## Gd3YO6 [R-3]
HSE06 results
computed E_g^dir: 5.52 eV
computed band gap including spin-orbit coupling: 5.51 eV

## HgS₄SnTl₂ [I4̄2m]
HSE06 results
computed E_g^dir: 1.50 eV
computed band gap including spin-orbit coupling: 1.27 eV

## pyrochlore Cd₂O₇Sb₂
HSE06 results
computed E_g^dir: 2.47 eV
computed band gap including spin-orbit coupling: 2.33 eV
calculated density: 7.08 g/cm³
E_hull (compound itself excluded from the hull): -47 meV atom⁻¹

## LuN [Fm3̄m]
HSE06 results
computed E_g^dir: 1.58 eV
lab value: smallest direct gap = 1.6 eV (optical interband edge)